Mg₂SrBr₆ in P6̄2m; PET-MAD-S 1.6 (machine-learned potential); ΔHf -1.80 eV/atom
Ba₂HFCl₂ in P4̄m2; DFT-r2SCAN; ΔHf -2.75 eV/atom
PdAuSn in F4̄3m; DFT-HSE06; ΔHf -0.17 eV/atom
Pb3O4 in Pbam, +1.5% uniaxial strain along [010]; r²SCAN+rVV10; V/N 16.6 Å^3/atom; vs experimental value: unstrained Pb3O4 (P42/mbc): volume = 18.20 Å³/atom (293 K, diffraction)
ordered Ga₀.₇₅Al₀.₂₅As₀.₅Sb₀.₅ in R3m, +2% strain along [11̄00], no Poisson relaxation; Hartree-Fock; E(ε) − E(0) 4.431 meV/atom; uniaxial stress σ (positive in tension) 2.647 GPa
MgAgO₂ in Cmmm; DFT-r2SCAN; D(E) averaged from about 0.2 eV below to about 0.2 eV above EF 0.250 states/eV per atom
TiPd2 in I4/mmm, +3% uniaxial strain along [100], other dimensions held; DFT-r2SCAN; mean NN distance 2.701 angstrom; minimum first-shell distance around Pd 2.701 angstrom; largest Pd–ligand distance in the first coordination shell 3.344 angstrom
YRhAu₂ in P4/mmm; optB86b-vdW; calculated Eg 0.00 eV
Si5C2Ge3 in R3m, at 6 GPa; DFT-PBEsol; V/N 15.4 Å^3/atom
GaSbO4 in F-43m; PET-OMAD-S (machine-learned potential); softest optical mode frequency at q = 0 (negative if unstable) -140.0 cm-1
Na₂AgAsSe₄ in I4̄; MACE-MPA-0 (machine-learned potential); ΔHf -0.50 eV/atom
ordered NiS₀.₅Te₀.₅ in P4̄m2; DFT-PBEsol; ΔHf -0.26 eV/atom
ordered BeZn₀.₅Cd₁.₅Te₃ in P1; HISS; average electron effective mass 0.16 m_0
Sc₃YO in Pm3̄m, under an applied pressure of 0.5 GPa; DFT-HSE06; softest optical mode frequency at q = 0 (negative if unstable) 124.2 cm-1
ordered GaP₀.₅As₀.₃₇₅Sb₀.₁₂₅ in P3m1; DFT-r2SCAN (remark: without LO-TO splitting); highest Γ-point phonon frequency 373 cm-1
Ta4Si2CN in P-3m1; DFT-PBEsol; D(E) averaged from about 0.2 eV below to about 0.2 eV above EF 0.369 states/eV per atom; modulus of rigidity (Hill average) 103.2 GPa; Young's modulus (Voigt–Reuss–Hill average) 271.0 GPa; second-order elastic constant C11 311.0 GPa; second-order elastic constant C12 180.3 GPa; second-order elastic constant C13 211.9 GPa
MgMoO4 in I41/a; DFT-PBEsol (remark: doubtful); hole effective mass (harmonic mean over directions) 1.756 m_0
La2NiP2 in I4/mmm; DFT-r2SCAN; mass density 5.322 g/cm³; mean NN distance 2.421 angstrom; a-axis length 4.221 angstrom; lattice constant c 13.96 angstrom; mean radius of the first coordination shell around the phosphorus site 2.128 angstrom
La4NiGa3 in Pmm2; DFT-r2SCAN; a-axis length 4.326 angstrom; lattice constant b 4.600 angstrom; lattice constant c 10.63 angstrom; mass density 6.463 g/cm³; mean NN distance 2.789 angstrom
ordered Ba₀.₈Ca₀.₂O in I4/m; SevenNet-l3i5 (machine-learned potential); bulk modulus B 69 GPa
AlB₃N₄ in P4̄3m; DFT-HSE06; calculated Eg 4.97 eV
Pb₃Si₂ in R3̄m; DFT-r2SCAN; ΔHf 0.35 eV/atom
Hf3NbCN3 in Pmm2; PET-OMAD-S (machine-learned potential); softest optical mode frequency at q = 0 (negative if unstable) 110.8 cm-1
ZrAuAl in P63/mmc, +3% uniaxial strain along [11-20], other dimensions held; DFT-r2SCAN; mean NN distance 2.718 angstrom; minimum first-shell distance around Au 2.569 angstrom; largest Au–ligand distance in the first coordination shell 2.609 angstrom